DFT results

| compound | space group | case | method | remark | result | measured |
|---|---|---|---|---|---|---|
| w-boron nitride | P63mc | - | HSEsol | - | calculated minimum direct band gap 9.840 eV | BN (hexagonal (layered), P63/mmc): smallest direct gap 6.42 eV (film, 300 K, photocurrent excitation spectroscopy) |
| cubic Ta4AlTe8 | F-43m | - | RPBE | doubtful | D(E) averaged from about 0.4 eV below to about 0.4 eV above E_F 0.460 states/eV per atom | - |
| tetragonal InGa2PSb2 | I-4m2 | - | PBE | - | calculated band-gap energy 0.00 eV | - |
| BiSbSe3 | - | sheet, +2% biaxial strain in its plane | HSE06 | doubtful | ionisation energy 6.07 eV | - |
| rhombohedral La4Ti3O12 | R-3 | - | PBE | doubtful | directionally averaged hole effective mass (harmonic mean) 1.344 m₀ | - |
| cubic Au2PtSn | Fm-3m | - | MS2 | - | D(E) averaged from about 0.2 eV below to about 0.2 eV above E_F 0.469 states/eV per atom; average electron speed at the Fermi level 7.631 10⁵ m/s | - |
| α-cobaltous sulfate | - | at 1.5 gigapascals | r2SCAN | - | net magnetic moment μ 0.50 μB per atom | - |
| AgLiCl2 | R-3m | - | PBEsol | without LO-TO splitting | ω_max(Γ) 275 cm^-1 | - |